Calculated properties

yttrium nitride (Y$_{4}$N$_{3}$) [Pm-3m] by r2SCAN => density of states within about 0.2 eV of the Fermi level 0.362 states/eV per atom
CaCl2 [Fm-3m] by r2SCAN => density 2.449 g/cm³, mean distance to the nearest neighbour 2.902 Å, lattice constant a 6.702 Å, shortest distance from Ca to another atom 2.902 Å [expt.: CaCl2 (Pnnm): density = 2.15 g/cm³ (given as specific gravity)]
Fe$_{2}$Ga$_{3}$ intermetallic [P-3m1] by PBEsol => bulk modulus 123 GPa
zinc hafnium nitride (ZnHfN$_{2}$) [I4$_{1}$/amd] by mBJ => hole mass (harmonic mean over directions) 0.643 m_e
NbIrTiAl intermetallic [F-43m] by MACE-MPA-0 (machine-learned potential) (remark: not the ground state) => energy of formation -0.5 eV per atom
BaSrSe2O8 [R-3, #148] by AM05 => theoretical smallest direct gap 3.915 eV
scheelite ScVO$_{4}$, +2% biaxial strain in the (110) plane by DD-RSH-CAM => theoretical band gap 4.9 eV [expt.: unstrained ScVO4 (I41/amd): optical gap = 3.49 eV (77 K, lowest band of the luminescence excitation spectrum)]
silver aluminum selenide (AgAlSe$_{2}$) [P3m1], -0.5% biaxial strain in the (0001) plane by r2SCAN => strain normal to the (0001) plane 0.269 %